Lu4CoB13 (P4/mnc): calculated and measured properties

Volume. Calculations give 9.66 Å³/atom with r²SCAN. Experiment gives 10.61 Å³/atom (diffraction).